As measured, unstrained NaNbO3 (Pbcm) has a smallest direct gap of 4.45 eV (295 K, spectroscopic ellipsometry). With PBE0@PBE, we obtain for sodium niobium oxide (Pna2₁) (+3% equibiaxial strain in (001), other strain components zero) a calculated lowest direct bandgap of 5.202 eV. In experiments on BaSrTi2O6 (alloy, Pm-3m), the smallest direct gap is 3.96 eV (film, optical transmittance). Calculations on BST 50/50 (Pm) (+2.4% (001) biaxial strain) with PBE0 yield a calculated lowest direct bandgap of 4.533 eV. With HSE06@PBE, we obtain for HfZrF₈ (P2) a calculated lowest direct bandgap of 8.471 eV. Calculations on a sheet of InGaS2 with PBE0@PBE yield a calculated lowest direct bandgap of 3.495 eV. Calculations on Sn₂Si₃ (C2/m) with GGA-PBEsol yield a calculated lowest direct bandgap of 0.203 eV. With HSE06@PBE, we obtain for Hf₅S₆Se₄ (P-3m1) (P-3m1 site ordering, fraction of unlike pairs = 20%) a calculated lowest direct bandgap of 1.911 eV. As measured, unstrained CdIn2Se4 (α, P-42m) has a smallest direct gap of 1.65 eV (thermoreflectance). With HSE06@PBE, we obtain for α-cadmium indium selenide (+1% (001) biaxial strain) a calculated lowest direct bandgap of 1.661 eV. With HSE06@PBE, we obtain for double perovskite Ba₂ZnMoO₆ (at 12 GPa) a calculated lowest direct bandgap of 4.233 eV. With HSE06@PBE, we obtain for ZnSnPAs (I2₁2₁2₁) a calculated lowest direct bandgap of 0.845 eV. With mBJ, we obtain for PbTi2SnO6 (P4/mmm) a calculated lowest direct bandgap of 1.474 eV. Calculations on a nanosheet of germanium(II) sulfide (+0.75% uniaxial strain along the shortest lattice vector) with HSE06@PBE yield a calculated lowest direct bandgap of 2.626 eV. With HSEsol, we obtain for a sheet of SnMgO2 (+1.5% uniaxial strain along a shortest lattice vector) a calculated lowest direct bandgap of 3.939 eV. With HSE06@PBE, we obtain for Pd₃Nb₂Se₈ (Pbam) (-3.6% [100] uniaxial strain) a calculated lowest direct bandgap of 0.991 eV. With LDA, we obtain for SnC7 (Pmm2) (at 2 GPa) (remark: doubtful: the gap is so narrow that the bands may be crossed or inverted) a calculated lowest direct bandgap of 0.219 eV. With HSE06@PBE, we obtain for KLiTa₂O₆ (R3) (+2.4% equibiaxial strain in (0001), other strain components zero) a calculated lowest direct bandgap of 4.573 eV. With GGA-PBEsol, we obtain for Al5InN6 (P31m) (+3% biaxial strain in the (0001) plane) a calculated lowest direct bandgap of 2.409 eV. Calculations on Au₅HBr₄ (I4/mmm) with HSE03 yield a calculated lowest direct bandgap of 0.535 eV. When unstrained CdCl2 (R-3m) is measured, the band gap is 6.4 eV (single crystal, near-normal-incidence reflectance). Calculations on CdCl2 (R-3m) (+1% biaxial strain in the (0001) plane) with HSE06@PBE yield a calculated lowest direct bandgap of 4.793 eV. Calculations on hafnium germanate (P-4m2) with PBE0@PBE yield a calculated lowest direct bandgap of 3.142 eV. In the lab, MgZnO2 (alloy, P63mc) shows a band gap of 4.5 eV (film). Calculations on MgZnO₂ (P3m1) (+2% (0001) biaxial strain) with LDA yield a calculated lowest direct bandgap of 1.637 eV. With GW (G0W0@PBE), we obtain for Tl₃AsS₃ (R3m) (sheared by +6.75% between the [0001] and [11-20] axes) a calculated lowest direct bandgap of 1.265 eV. With LDA, we obtain for MgPbS₂ (P-4m2) a calculated lowest direct bandgap of 1.702 eV. With GGA-PBE, we obtain for ScAlN₂ (C2/m) (-1.6% (010) biaxial strain) a calculated lowest direct bandgap of 1.186 eV. In the lab, ZnS (sphalerite, F-43m) shows a band gap of 3.8 eV (p-type). Calculations on zinc(II) sulfide (P6₃mc) with GGA-PBEsol yield a calculated lowest direct bandgap of 2.091 eV. Calculations on AgCuBr₂ (R-3m) (lattice fixed to that of AgCuCl₂) with HSE06+D3(BJ) yield a calculated lowest direct bandgap of 2.038 eV. With HSE06@PBE, we obtain for a nanosheet of silicon monophosphide a calculated lowest direct bandgap of 2.619 eV. With B3PW91, we obtain for CuBiCl4 (C2/m) a calculated lowest direct bandgap of 1.935 eV. Calculations on TiGeO4 (Cmmm) with r2SCAN+D3(BJ) yield a calculated lowest direct bandgap of 1.725 eV. In the lab, unstrained BaSnO3 (cubic perovskite, Pm-3m) shows a smallest direct gap of 3.1 eV (single crystal, optical transmission). With PBE0@PBE, we obtain for cubic perovskite barium tin oxide (+0.5% [111] uniaxial strain) a calculated lowest direct bandgap of 3.683 eV. With PW91, we obtain for BaZnOSe (Pm) (+3% (001) biaxial strain) a calculated lowest direct bandgap of 1.230 eV. With r²SCAN, we obtain for aurous sulfide (Pn-3m) (at 1.5 GPa) a calculated lowest direct bandgap of 2.353 eV. With PBEsol+D3(BJ), we obtain for Al₂AsSb (R3m) (-3% [0001] uniaxial strain) a calculated lowest direct bandgap of 0.457 eV.